Hf2NiAl3 (R-3m, No. 166) by SCAN → atomic volume 15.8 Å^3/atom
Ta3As5 (Cmcm) by r2SCAN (remark: doubtful: this method may have relaxed the cell to another structure than the given one) → atomic volume 21.5 Å^3/atom
HfV3S3Se5 (P3m1, No. 156) by rVV10 → atomic volume 21.1 Å^3/atom
GeSi7 (R3, No. 146) by PBEsol → atomic volume 18.3 Å^3/atom
WRh (Pmma, No. 51), +2.4% biaxial strain in the (010) plane by HSE06 → atomic volume 14.9 Å^3/atom
chalcopyrite CuGaSe2 (I-42d, No. 122), +0.5% biaxial strain in the (100) plane by PBEsol → atomic volume 21.6 Å^3/atom [experiment: unstrained CuGaSe2 (I-42d): volume = 21.76 Å³/atom (293 K, diffraction)]
Y2LuInO (P4/mmm) by r2SCAN → atomic volume 21.2 Å^3/atom
InAl2P2Sb (P3m1, No. 156) by PET-OMAD-S (machine-learned potential) → atomic volume 24.4 Å^3/atom
Co2Sn3Pb (Fmm2), at 6 GPa by PET-OMat-S (machine-learned potential) → atomic volume 18.1 Å^3/atom
CsPS3 (Immm, No. 71) by r2SCAN → atomic volume 31.6 Å^3/atom
KNa2TlBrCl3 (Pm, No. 6) by r2SCAN → atomic volume 28.0 Å^3/atom
WPt3 (P6_3/mmc, No. 194) by AM05 → atomic volume 15.0 Å^3/atom
LaPtNiSi (R3m, No. 160) by HISS+SOC → atomic volume 18.8 Å^3/atom
Mg5S3Se2 (I-4m2) by PBEsol → atomic volume 23.9 Å^3/atom
Hg2TeSe (Pmn2_1, No. 31) by PET-OMat-S+D3(BJ) (machine-learned potential) → atomic volume 29.6 Å^3/atom
Sc3Pd2Zn (P4/mmm, No. 123) by r2SCAN → atomic volume 18.0 Å^3/atom